ordered Ge0.125Si0.875 in Pm, -1.2% uniaxial strain along [001]; Tersoff (force field); energy relative to the unstrained cell 1.287 meV/atom; uniaxial stress, positive in tension -1.679 GPa
Ta2NbN3 in P-3m1; DFT (PBEsol); volume 10.6 Å³/atom
Mg2Sb in Fm-3m; DFT (PBEsol); volume 26.8 Å³/atom
2H-WSe2, -1.5% biaxial strain in the (0001) plane; GFN1-xTB (tight binding); energy relative to the unstrained cell 5.504 meV/atom; mean in-plane stress, positive in tension -3.197 GPa
PtCoOSe in R3m; PET-MAD-S 1.6 (machine-learned potential); volume 13.6 Å³/atom
Au in I4/mmm; PET-OMat-S (machine-learned potential); bulk modulus 138 GPa [expt.: Au (Fm-3m): bulk modulus 173 GPa]
Cs2AgYBr6 in P4/mmm; PET-OMat-S (machine-learned potential); volume 38.9 Å³/atom
ordered Cd0.5Zn0.5S in P3m1; PET-OMat-S (machine-learned potential); volume 23.1 Å³/atom